GGA-PBEsol run on Li2Ba2SbAs [P-6m2] finished: V/N = 28.5 Å3/atom
rev-vdW-DF2 run on InGaSb [P6₃/mmc] finished: bulk modulus B = 42 GPa
GGA-PBEsol run on In₃Al₃P₅N [P3m1] finished: C44 = 33.17 GPa, polycrystalline Poisson's ratio ν (Hill average) = 0.298, estimated Vickers hardness (empirical correlation) = 5.790 GPa, polycrystalline longitudinal elastic wave velocity vl = 5.838 km/s, transverse sound velocity vt of the polycrystalline aggregate = 3.133 km/s, Debye characteristic temperature from elastic data = 377.2 K
r2SCAN meta-GGA run on Mg2FeH6 [Fm-3m], at 10 GPa finished: effective mass of electrons = 0.93 m_0
r2SCAN meta-GGA run on ordered Ba₁.₅Sr₀.₅HfS₄ [C2] finished: crystal density = 4.349 g/cm^3, mean NN distance = 2.575 Å, cell length a = 11.06 Å, lattice parameter b = 7.780 Å, c-axis length = 9.880 Å, angle between the a and c axes of the conventional cell = 91.61 °
HSE06 hybrid DFT run on Sr₂AuP [R-3m] finished: calculated Eg^dir = 0.942 eV
GGA-PBEsol run on Ti₂VZn [P4/mmm] finished: bulk resistivity × MFP, c direction = 10.45 10⁻¹⁶ Ω m²
GGA-PBEsol run on K2LiAlH6 [Fm-3m], +1.6% biaxial strain in the (001) plane finished: εs = 9.5
PET-OMat-S (machine-learned potential) run on NiAl2 [Fm-3m] finished: enthalpy of formation = -0.44 eV per atom
rVV10 run on GeSSe [P3m1], on the lattice of HfSSe (remark: without LO-TO splitting) finished: highest Γ-point phonon frequency = 318 1/cm
MACE-MPA-0 (machine-learned potential) run on Ag₂HgGeTe₂S₂ [C2] finished: isotropic shear modulus μ (Hill approximation) = 10.98 GPa, Young's modulus (Voigt–Reuss–Hill average) = 29.96 GPa, maximum zone-centre vibrational frequency of the computational cell = 300.0 1/cm, excess enthalpy over a mechanical mixture of I-42m Ag₂HgGeS₄ and I-42m Ag₂HgGeTe₄ = 5.097 meV per atom, polycrystalline Poisson's ratio ν (Hill average) = 0.365, polycrystalline longitudinal elastic wave velocity vl = 2.949 km/s
CHGNet 0.3.0 (machine-learned potential) run on TiFe₂Co₂Au [Imm2], -1% biaxial strain parallel to (001) finished: V/N = 12.8 Å3/atom
HSE06 hybrid DFT run on In₄BPAs₄ [Imm2] finished: enthalpy of formation = -0.08 eV per atom
r2SCAN meta-GGA run on RbVOBr₃Cl [P1] (remark: doubtful) finished: mean high-frequency relative permittivity = 3.769, static refractive index n(0) averaged over directions = 1.942
HSE06+D3(BJ) run on Bi2OS2 [C2/m] finished: calculated Eg^dir = 2.056 eV [experiment: Bi2OS2 (P4/nmm): optical gap = 0.99 eV (from a Tauc plot that assumes a direct transition, at an unstated temperature, by diffuse reflectance, on a powder)]
HSE06 hybrid DFT run on SnAlSe [P4/nmm] finished: calculated energy gap = 0.00 eV
GGA-PBEsol run on GaBP₂ [P3m1] (remark: doubtful) finished: mean high-frequency relative permittivity = 10.50, direction-averaged lattice contribution to the thermal conductivity at 300 K = 54.97 W/(m K), in-plane (⊥ c) lattice thermal conductivity at 300 K = 57.87 W/(m K), c-axis lattice thermal conductivity at 300 K = 49.16 W/(m K), average lattice thermal conductivity of the isotopically pure crystal at 300 K = 58.74 W/(m K), static refractive index n(0) averaged over directions = 3.240
r²SCAN+D3(BJ) run on HfTiSe2Te2 [P-3m1] finished: V/N = 25.9 Å3/atom
r2SCAN meta-GGA run on AgAcPb₂Se₄ [I4/mmm] finished: crystal density = 7.607 g/cm^3, mean NN distance = 3.040 Å, cell length a = 6.160 Å, c-axis length = 12.26 Å, mean Ag-site bond distance (CN = 6) = 3.052 Å
rVV10 run on ZrSn₂Se₆ [R-3] finished: C33 = 32.58 GPa, C44 = 6.60 GPa, polycrystalline Poisson's ratio ν (Hill average) = 0.332
HSE06 hybrid DFT run on AuZn₄ [I4/mmm] (remark: doubtful: this method may have relaxed the cell to another structure than the given one) finished: DOS within ~0.2 eV of EF = 0.219 states/eV per atom
PBEsol+DMFT run on Ir8PdPt [P4/m] finished: largest persistent d-electron local moment in the paramagnet = 0.047 μB, maximum equal-time d-shell moment = 0.848 μB, mass enhancement m*/m = 1.008
WC run on Sc₂S₂Se [Immm] finished: V/N = 22.1 Å3/atom
r2SCAN meta-GGA run on PbSnTe₂ [R3m], +1.2% [1-100] uniaxial strain (remark: without LO-TO splitting) finished: highest Γ-point phonon frequency = 138 1/cm [experiment: unstrained Pb0.5Sn0.5Te (alloy, cubic rocksalt, Fm-3m): highest zone-centre phonon = 41.13 cm⁻¹ (300 K, inelastic neutron scattering)]
PET-MAD-S 1.6 (machine-learned potential) run on HfZrZnIn [I4/mmm], at 5 GPa finished: softest optical mode frequency at q = 0 (negative if unstable) = 94.77 1/cm
r²SCAN+D3(BJ) run on palmierite-type Ba₃V₂O₈ finished: calculated Eg^dir = 4.369 eV [experiment: optical gap = 3.57 eV (powder, diffuse reflectance edge)]
PBEsol+D3 run on ordered Cs₀.₅Rb₀.₅HCl₂ [I422] finished: enthalpy of formation = -1.45 eV per atom
r²SCAN+SOC run on Ta₄N₃ [I4/mmm], +1.6% [001] uniaxial strain finished: V/N = 11.9 Å3/atom
GGA-PBEsol run on chalcopyrite-type ZnGeP₂ finished: calculated Eg^dir = 1.251 eV [experiment: smallest direct gap = 2.37 eV (chalcopyrite, 300 K, A transition, pseudodirect material)]
mBEEF run on ordered MgSn₀.₅Si₀.₅N₂ [I-4] finished: V/N = 12.1 Å3/atom
HSE06 hybrid DFT run on KCaP [P-62m] finished: effective mass of electrons = 0.17 m_0
optB88-vdW run on Zr2Se [P63/mmc] finished: V/N = 22.0 Å3/atom [experiment: Zr2Se (Pnnm): volume = 19.91 Å³/atom (diffraction)]